Computed values

Compound; Symmetry; System; Theory; Result; experiment
monoclinic chromous iodide; C2/m; double counting: following, kelvin: 600; PBEsol+DMFT at 600 K, paramagnetic; "gap in the paramagnetic DMFT spectral function 0.9 eV; largest long-lived local moment of the paramagnet along a single axis from dynamical mean-field theory 4.1 Bohr magnetons; maximum instantaneous local moment along a single axis (DMFT) 4.14 Bohr magnetons"; -
K3AuO2; Ibam; -; r2SCAN; mean atomic volume 20.4 A^3/atom; -
K2PdI4; P4/mmm; -; r2SCAN; calculated E_g^dir 1.17 eV; -
cubic Fe₇Al; Im-3m; -; PBE; mean atomic volume 11.8 A^3/atom; -
tetragonal LiCa₂FeN₂; P4₂/mcm; -; r2SCAN; magnetic moment 0.50 Bohr magnetons per atom; -
Li3Lu3Sn2Ge; P-62m; no spin; r2SCAN; "density 7.32 g/cm3; cohesive energy 3.79 eV/atom; N(E_F) 0.03 per eV per atom"; -
perovskite YTiO₃; -; -; r2SCAN+U; formation energy from the elements -3.60 eV/atom; -
rhombohedral YAl₃C₃; R3m; -; r2SCAN; bulk modulus 163 GPa; -
monoclinic copper dinitrate; C2/c; -; r2SCAN; mean atomic volume 14.8 A^3/atom; Cu(NO3)2 (Pmn21): volume 12.92 Å³/atom (diffraction)
cubic Zr₃Ir₂Al; Fd-3m; -; PBEsol, quasi-harmonic to first order; "direction-averaged linear CTE at 300 K from PBEsol 8.2 ppm/K; average α_L (PBEsol, 300–1000 K) 8.7 ppm/K; thermodynamic Gruneisen parameter γ_th from PBEsol at T = 300 K 1.97"; -
rhombohedral Hf₂BTe₂; R-3m; -; r2SCAN+rVV10; formation energy from the elements -0.78 eV/atom; -
trigonal NaRhS₂; P-3m1; -; r2SCAN+rVV10; mean atomic volume 17.5 A^3/atom; -